DFT results

* InSn5 (F222, no. 22), +2% (001) biaxial strain: DFT-LDA density of states within about 0.2 eV of the Fermi energy 0.528 states/eV per atom
* 6H-silicon carbide, +1.5% (0001) biaxial strain: GFN1-xTB (tight binding) hole conductivity effective mass (directional harmonic mean) 0.736 m₀, strain energy 7.586 meV per atom, direction-averaged in-plane stress σip (positive for tension) 7.007 GPa; vs experiment: SiC (6H, P63mc): hole mass 1 m_e (p-type, Hall measurements)
* Ruddlesden-Popper Sr2TiO4 (I4/mmm): r²SCAN lowest optical phonon frequency at Γ (imaginary shown as negative) 117.5 cm⁻¹
* epsilon-gallium(II) telluride (P-6m2, no. 187): HSE06@PBE calculated smallest valence-to-conduction band gap at the same k-point 1.049 eV; vs experiment: GaTe (P63/mmc): smallest direct gap 1.45 eV (film, optical transmission)
* CrAsSe4, sheet, under an in-plane biaxial strain of +3%: GGA-PBEsol density of states within about 0.2 eV of the Fermi energy 0.539 states/eV per atom, spin polarisation near the Fermi level 20.22 %, maximum spin magnetic moment on a single atom 2.368 μB, strain energy 17.31 meV per atom, average in-plane stress (tensile positive) 2.411 N/m
* Ga2AlAs3 (P3m1, no. 156), (0001)-plane biaxial strain: +2.4%, cell clamped out of plane: HSE06@PBE calculated band gap 1.06 eV
* Si2CN4 (Aea2): GLLB-SC calculated smallest valence-to-conduction band gap at the same k-point 7.160 eV
* SnPt2S6 (P-31m, no. 162), +1% (0001) biaxial strain: PBE+D3(BJ) (remark: without LO-TO splitting) highest optical phonon frequency at Γ 328 cm⁻¹
* CaMg2Pb (P4/mmm): GGA-PBEsol (remark: without LO-TO splitting) highest optical phonon frequency at Γ 206 cm⁻¹
* TaMoCo6 (P-6m2, no. 187): r²SCAN ΔHf 0.03 eV atom⁻¹
* Sc3InBN5 (R3m, no. 160): GGA-PBEsol hole conductivity effective mass (directional harmonic mean) 0.616 m₀
* LiAgF4 (P21/c), +4.5% uniaxial strain along [100], other dimensions held: r²SCAN (remark: doubtful) CBM effective mass 3.84 m₀
* lanthanum oxyiodide (P4/nmm, no. 129): GW (G0W0 from PBE) calculated smallest valence-to-conduction band gap at the same k-point 5.445 eV; vs experiment: optical gap 4.82 eV (powder, diffuse reflectance edge)
* Sn4S5Te3 (Cm, no. 8), +1.5% (100) biaxial strain: PBE+D3(BJ) atomic volume 26.3 Å³ per atom
* LaCeCu2Sn2 (P-6m2, no. 187): RPBE (remark: doubtful) density of states within about 0.4 eV of the Fermi energy 1.209 states/eV per atom, spin polarisation near the Fermi level 50.79 %
* Sn2HfTiO6 (I4mm), at 4 GPa: GGA-PBEsol atomic volume 12.8 Å³ per atom
* Ag3In4 (I4/mmm), +0.75% uniaxial strain along [001]: GGA-PBEsol atomic volume 21.3 Å³ per atom
* CsCl-type RbI (Pm-3m): GGA-PBE ρ_calc 3.904 g/cm³, avg. NN distance rNN 3.886 Å, lattice parameter a 4.487 Å, average nearest-neighbor distance at the 8-coordinate Rb site 3.886 Å; vs experiment: RbI (NaCl type, Fm-3m): density 3.55 g/cm³
* HfSSe (C2/m, no. 12): HSE06@PBE calculated smallest valence-to-conduction band gap at the same k-point 1.211 eV
* Ag6PAs (P4/mmm, no. 123): PET-OMAD-S (machine-learned potential) atomic volume 16.6 Å³ per atom
* CoPt3GeSi3 (Pm), -2% biaxial strain in the (010) plane: GGA-PBE maximum distance from Ge to its first-shell neighbors 2.773 Å, out-of-plane strain ε⊥ for the (010) orientation 2.411 %
* NbWTe4 (P-6m2, no. 187), +1% (0001) biaxial strain: optB88-vdW density of states within about 0.2 eV of the Fermi energy 0.555 states/eV per atom
* cubic rubidium magnesium fluoride: DFT-LDA atomic volume 12.6 Å³ per atom
* distrontium iridium tetroxide (I4/mmm, no. 139): GGA-PBEsol density of states within about 0.2 eV of the Fermi energy 0.549 states/eV per atom
* orthorhombic TaNi3, under uniaxial strain of -2.4% in the [010] direction: PET-OMat-S (machine-learned potential) strain energy 7.534 meV per atom, axial stress under uniaxial loading (tensile positive) -8.412 GPa
* TiMoTe4 (P-6m2, no. 187): LDA (VWN) density of states within about 0.2 eV of the Fermi energy 0.367 states/eV per atom
* MnIr2Au (Pmm2, no. 25): LDA (VWN) (remark: not the ground state) net magnetic moment μ 0.77 Bohr magnetons per atom
* Ta3CrC2 (P6_3/mmc, no. 194): AM05 calculated band gap 0.00 eV
* Cr2AlTaSe6 (R3, no. 146): MACE-MPA-0 (machine-learned potential) c44 41.71 GPa, Voigt-Reuss-Hill Poisson ratio ν_VRH 0.230, longitudinal wave velocity of the polycrystalline aggregate 4.277 km/s, vt (polycrystal) 2.532 km/s, θD from the mean sound velocity 302.6 K
* SnTiS2Se2 (P3m1), +1% biaxial strain in the (0001) plane, other dimensions held: rVV10 calculated smallest valence-to-conduction band gap at the same k-point 0.337 eV
* phoenicochroite (CrPb2O5), under uniaxial strain of +0.8% in the [100] direction: GGA-PBEsol lowest optical phonon frequency at Γ (imaginary shown as negative) 33.58 cm⁻¹, mean electronic dielectric constant ε∞ 5.433, mean long-wavelength refractive index 2.331; vs experiment: unstrained CrPb2O5 (phoenicochroite, C2/m): refractive index 2.65 (at 589 nm, greatest principal value)
* Sn9Pb3O16 (C222): PBE0 calculated band gap 1.69 eV